NaUO2(BO3) (Pbcm): calculated and measured properties

### Volume
| source | value | notes |
|---|---|---|
| experiment | 13.28 Å³/atom | diffraction |
| r²SCAN | 13.3 Å³/atom | calculated |

### Density
| source | value | notes |
|---|---|---|
| experiment | 5.5 g/cm³ | orthorhombic, X-ray |
| r²SCAN | 5.49 g/cm³ | calculated |